NaBaZrBiO₆ [P4/nmm], -1.5% [110] uniaxial strain / PBE (remark: doubtful) / mh* (harmonic average over directions) 1.459 m_0
zinc-blende InP [F-43m], -2.25% uniaxial strain along [110] / Vashishta (force field) / volume per atom 25.0 Å3/atom [lab value: unstrained InP (F-43m): volume = 25.27 Å³/atom (diffraction)]
ZrSnSe₄, atomically thin sheet / PBEsol / DOS within ~0.2 eV of EF 0.199 states/eV per atom
ordered Ge₀.₅Si₀.₅O₂ [C222₁] / optB88-vdW / mh* (harmonic average over directions) 2.323 m_0
InGaAlP₃ [C222] / PW91 (remark: doubtful: it includes the strain energy of another functional's geometry) / formation energy from the elements -0.42 eV/atom
InAl₂As₃ [I4̄m2] / LDA / GH 36.79 GPa / Hill Young's modulus EH 94.07 GPa / elastic stiffness constant C11 128.1 GPa / elastic stiffness constant C12 31.37 GPa / elastic stiffness constant C13 54.34 GPa
MgSnO3 [I4/mcm] / LDA / theoretical bandgap 1.45 eV [lab value: MgSnO3 (phase not stated): optical gap = 3.38 eV (film, direct allowed, spray-deposited from 1:1 Mg:Sn solution, annealed at 500 C, Tauc plot)]
ordered Sn₀.₂₅Ge₀.₂₅Si₀.₅O₂ [Pm], (001) in-plane biaxial strain of -1.5% / r2SCAN+D3(BJ)-ATM / electron band mass 0.39 m_0
WGeSi [I4mm] / PBE / volume per atom 14.5 Å3/atom
Mg₄PBr₅ [P6̄2m] / PET-OMAD-S (machine-learned potential) (remark: without LO-TO splitting) / top zone-centre optical mode 376 cm^-1
BeCo [Pm-3m] / MACE-MPA-0 (machine-learned potential) (remark: without LO-TO splitting) / top zone-centre optical mode 447 cm^-1
Ga5P4Sb [I-4] / RPBE / mh* (harmonic average over directions) 0.198 m_0
CsZnVO₄ [Pna2₁] / PBE+U / a-axis length 9.444 angstrom / cell parameter along the b axis 9.973 angstrom / c-axis lattice parameter 5.782 angstrom
ordered PbS₀.₂₅Se₀.₂₅Te₀.₅ [R3m] / LDA / volume per atom 29.1 Å3/atom
wurtzite HgSe / PBEsol (remark: doubtful) / formation energy from the elements -0.19 eV/atom [lab value: HgSe (F-43m): formation enthalpy = -0.224 eV/atom]
rock-salt HfC, (001) in-plane biaxial strain of -3% / PBE / volume per atom 12.0 Å3/atom